Computed values

AgSnAs (P42/mmc) by PBEsol => elastic constant C33 48.31 GPa, elastic constant C44 1.96 GPa
SrNbO2S (P4/mmm) by PBE => elastic constant C33 193.9 GPa, elastic constant C44 32.36 GPa, Poisson's ratio (Hill average) 0.283, longitudinal speed of sound in a polycrystal 6.576 km/s, transverse speed of sound in a polycrystal 3.615 km/s, elastic Debye temperature 469.4 K
trigonal Al2InAs2P (P3m1, trigonal) by r2SCAN => elastic constant C33 145.3 GPa, elastic constant C44 35.57 GPa, Poisson's ratio (Hill average) 0.266, Vickers hardness (empirical estimate) 6.129 GPa, longitudinal speed of sound in a polycrystal 5.596 km/s, transverse speed of sound in a polycrystal 3.160 km/s
tetragonal SnBaO2Te (P4/mmm, tetragonal) by PBE => elastic constant C33 111.6 GPa, elastic constant C44 12.63 GPa, Poisson's ratio (Hill average) 0.282, longitudinal speed of sound in a polycrystal 4.094 km/s, transverse speed of sound in a polycrystal 2.255 km/s, elastic Debye temperature 263.4 K
wurtzite aluminium phosphide by PBEsol => elastic constant C33 171.8 GPa, elastic constant C44 35.92 GPa, Poisson's ratio (Hill average) 0.283, Vickers hardness (empirical estimate) 6.656 GPa, longitudinal speed of sound in a polycrystal 7.872 km/s, transverse speed of sound in a polycrystal 4.330 km/s [observed: AlP (zincblende, F-43m): Knoop hardness = 500 kgf/mm²]
rhombohedral ordered Cs0.5Rb0.5Br (R-3m, rhombohedral) by PBE => elastic constant C33 16.12 GPa, elastic constant C44 8.24 GPa, Poisson's ratio (Hill average) 0.280, longitudinal speed of sound in a polycrystal 2.354 km/s, transverse speed of sound in a polycrystal 1.301 km/s, elastic Debye temperature 119.8 K
4H-germanium by r2SCAN => elastic constant C33 172.5 GPa, elastic constant C44 47.05 GPa, Poisson's ratio (Hill average) 0.202, Vickers hardness (empirical estimate) 8.330 GPa, longitudinal speed of sound in a polycrystal 5.294 km/s, transverse speed of sound in a polycrystal 3.234 km/s [observed: Ge (Fd-3m): Poisson's ratio = 0.28, longitudinal speed of sound = 5.32 km/s, transverse speed of sound = 3.18 km/s (298 K, quasi-isotropic); Ge (diamond, Fd-3m): Vickers hardness = 780 kgf/mm²]
rhombohedral scandium aluminate (R32, rhombohedral) by r2SCAN => elastic constant C33 339.4 GPa, elastic constant C44 108.0 GPa, Poisson's ratio (Hill average) 0.281, longitudinal speed of sound in a polycrystal 9.645 km/s, transverse speed of sound in a polycrystal 5.323 km/s, elastic Debye temperature 818.0 K [observed: ScAlO3 (perovskite, Pnma): longitudinal speed of sound = 10.08 km/s (isotropic aggregate), transverse speed of sound = 5.72 km/s (isotropic aggregate value)]
tetragonal ZnCd2Te3 (I-4m2, tetragonal) by LDA+U => elastic constant C33 63.64 GPa, elastic constant C44 24.59 GPa, Poisson's ratio (Hill average) 0.337, longitudinal speed of sound in a polycrystal 3.472 km/s, transverse speed of sound in a polycrystal 1.724 km/s, elastic Debye temperature 183.5 K
tetragonal ordered In0.5Sc0.5N (P4/mmm, tetragonal) by PBE => elastic constant C33 275.5 GPa, elastic constant C44 125.6 GPa
trigonal ordered Mg0.5Zn0.5O (P3m1, trigonal) by PBE => elastic constant C33 171.2 GPa, elastic constant C44 43.91 GPa
rutile HfO2 (P42/mnm) by PBE => elastic constant C33 466.5 GPa, elastic constant C44 104.2 GPa, Poisson's ratio (Hill average) 0.289, longitudinal speed of sound in a polycrystal 6.196 km/s, transverse speed of sound in a polycrystal 3.373 km/s, elastic Debye temperature 480.2 K [observed: HfO2 (P21/c): Debye temperature = 484 K (polycrystal, from elastic constants, from sonic-resonance elastic moduli); HfO2 (phase not stated): Poisson's ratio = 0.2]